Computed values

r2SCAN run on intermetallic Cr4RuIr3 (I4/mmm) finished: volume = 13.6 Å³ per atom
r2SCAN run on intermetallic LaMgIn3 (I-4m2) finished: volume = 26.7 Å³ per atom
r2SCAN run on Rb3YF7 (Cm) finished: volume = 19.9 Å³ per atom
r²SCAN+U run on nickel cobalt gallium oxide (NiCoGaO4) (P4122) finished: volume = 9.7 Å³ per atom
r²SCAN+rVV10 run on HfRb2I4Br2 (I4/mmm) finished: volume = 38.9 Å³ per atom
r2SCAN run on Sc2CoZn (Cmcm) finished: volume = 17.1 Å³ per atom
r2SCAN run on PdAg2Au8 (C2/m) finished: volume = 17.2 Å³ per atom
r²SCAN+rVV10 run on potassium sodium protactinium telluride (K2NaPaTe4) (P2/m) finished: volume = 35.8 Å³ per atom
r²SCAN+U run on lead iron plutonium oxide (PbFePuO6) (P-31c) finished: volume = 14.7 Å³ per atom
r2SCAN run on ordered Na0.5Li1.5Ge (Pnma) finished: volume = 18.1 Å³ per atom
r²SCAN+U run on MnLaGeO5 (P-1) finished: volume = 12.8 Å³ per atom
r2SCAN run on Sr3Au2Ge4 (C2/m) finished: volume = 25.4 Å³ per atom
r2SCAN run on intermetallic Li2CuSn2 (I41/amd) finished: volume = 18.8 Å³ per atom
r2SCAN run on intermetallic Cs5RbAu6 (Immm) finished: volume = 38.3 Å³ per atom
r2SCAN run on Sc2MnAlC (P4/mmm) finished: volume = 16.1 Å³ per atom
r²SCAN+rVV10 run on InGdPo2 (R-3m) finished: volume = 35.8 Å³ per atom
r2SCAN run on rhodium ruthenium iridium selenide (Rh2RuIrSe8) (P2/m) finished: volume = 19.1 Å³ per atom
r²SCAN+rVV10 run on barium samarium gold telluride (BaSmAuTe3) (Cmcm) finished: volume = 32.2 Å³ per atom
r2SCAN run on SrMg2RuGa (P4/mmm) finished: volume = 24.2 Å³ per atom
r2SCAN run on LaMg3Ni (P21/m) finished: volume = 22.7 Å³ per atom
r2SCAN run on lithium iridium oxide (Li8IrO6) (R-3) finished: volume = 8.3 Å³ per atom
r²SCAN+U run on barium cerium manganese oxide (Ba4CeMn3O12) (R-3m) finished: volume = 14.0 Å³ per atom; vs observed: volume = 13.88 Å³/atom (diffraction)
r2SCAN run on calcium niobium germanide (CaNbGe) (P4/nmm) finished: volume = 22.1 Å³ per atom
r2SCAN run on BaRh3Ga2 (P6/mmm) finished: volume = 18.3 Å³ per atom
r2SCAN run on tetragonal spinel NbZnLiO4 finished: volume = 11.0 Å³ per atom; vs observed: volume = 11.07 Å³/atom (293 K, diffraction)
r2SCAN run on Zr6RhCu5 (Cmmm) finished: volume = 17.4 Å³ per atom
r²SCAN+rVV10 run on thallium bismuth selenide (Tl3BiSe4) (R-3m) finished: volume = 28.4 Å³ per atom
r2SCAN run on Ba5PdAg2 (C2/c) finished: volume = 42.7 Å³ per atom
r2SCAN run on intermetallic Y2MgFe2 (P4/mbm) finished: volume = 21.9 Å³ per atom
r2SCAN run on half-Heusler CoZrAs finished: volume = 16.3 Å³ per atom
r²SCAN+rVV10 run on bismuth tin sulfide (Bi2SnS4) (Pnma) finished: volume = 24.8 Å³ per atom
r2SCAN run on intermetallic Nb2Cr (I4/mmm) finished: volume = 15.9 Å³ per atom